Q: What does PET-MAD-S 1.6 (machine-learned potential) give for rock-salt NaBr [Fm3̄m] (-0.75% (111) biaxial strain)?
A: The elastic strain energy is 0.374 meV per atom and the half-trace of the in-plane stress tensor (compression negative) is -0.302 GPa.

Q: What does r2SCAN give for Hf5B4N [R-3m]?
A: The N(E) within ~0.2 eV of EF is 0.354 states/eV per atom.

Q: What does r²SCAN+rVV10 give for FeIr3 [Pm-3m] (remark: not the ground state)?
A: The bulk elastic modulus is 321 GPa.

Measurements on Na3Sb (P63/mmc) find a volume of 29.48 Å³/atom (diffraction).
Q: What does revPBE give for hexagonal Na₃Sb [P6₃/mmc]?
A: The cell volume per atom is 31.2 Å3/atom.

Task: estimate the PBEsol result for In₅Ag₇ [Imm2].
Answer: N(E) within ~0.4 eV of EF 0.259 states/eV per atom

Task: estimate the LDA result for GeSc₂Se₂Te₂ [R3m] (at 3 GPa).
Answer: cell volume per atom 24.2 Å3/atom

Task: estimate the r2SCAN result for GeSb₂Se₄ [I4̄m2] (at 0.5 GPa).
Answer: computed band gap Eg 0.00 eV

Q: What does MACE-MPA-0 (machine-learned potential) give for Cd₃Pd [Pm3̄m]?
A: The cell volume per atom is 19.3 Å3/atom.

Task: estimate the LDA result for ZnScInO₄ [R3m] (at 8 GPa).
Answer: me* 0.28 mₑ

Task: estimate the LDA result for TeSe5 [C2] (C2 order with 33% unlike pairs) (remark: doubtful: it includes the strain energy of another functional's geometry).
Answer: ΔEf 0.01 eV/atom

Q: What does PBE give for InScSe₂Te [R3m]?
A: The computed direct band gap is 1.308 eV.

Q: What does r2SCAN give for Ti₃HfSi₈ [C222] (+2% (001) biaxial strain)?
A: The N(E) within ~0.4 eV of EF is 0.331 states/eV per atom.